HfTa3Nb2Au2 in I4mm / MS1 / enthalpy of formation: -0.18 eV atom⁻¹
chalcopyrite AgInS2 in I-42d, +1% uniaxial strain along [100] / HISS / theoretical band gap: 2.09 eV; vs measured: unstrained AgInS2 (I-42d): band gap = 1.86 eV (300 K, polarized electroreflectance)
La10PN in P2/m / vdW-DF3-opt1 (remark: doubtful: it includes the strain energy of another functional's geometry) / enthalpy of formation: -0.45 eV atom⁻¹
HgCd₅Te₆ in P31m, #157 / PBEsol (remark: without LO-TO splitting) / highest phonon wavenumber at q = 0 (without LO–TO splitting): 153 cm⁻¹
C2GeSi7 in Imm2 / PET-OMAD-S (machine-learned potential) / elastic-constant Debye temperature T_D: 611.2 K
delafossite copper aluminum oxide in R3̄m, #166, +1.5% (101̄0) biaxial strain / HSE06 / theoretical band gap: 3.29 eV
ordered RbBr₀.₇₅I₀.₂₅ in Cmmm, #65 / PBEsol (remark: doubtful) / orientationally averaged effective hole mass (harmonic average): 1.563 m0
HfSc2Mn3Ge3 in Amm2 / PET-OMat-S (machine-learned potential) / speed of sound (shear waves, polycrystal): 3.012 km/s / elastic-constant Debye temperature T_D: 392.7 K
MoRuIrO6 in P3m1, -0.5% biaxial strain in the (0001) plane / revTPSS / net magnetization: 0.21 μB/atom
Cu₃RbSSe in P3m1, #156 / r²SCAN / ε_s: 6.9
Ga₂InP₃ in I4̄m2, #119, +1.5% (001) biaxial strain / r²SCAN / volume: 22.3 Å3/atom
MgCdZnS3 in R3m / SevenNet-l3i5+D3(BJ) (machine-learned potential) / wavenumber of the lowest-lying optical phonon at the Brillouin zone centre (negative if imaginary): 41.77 cm⁻¹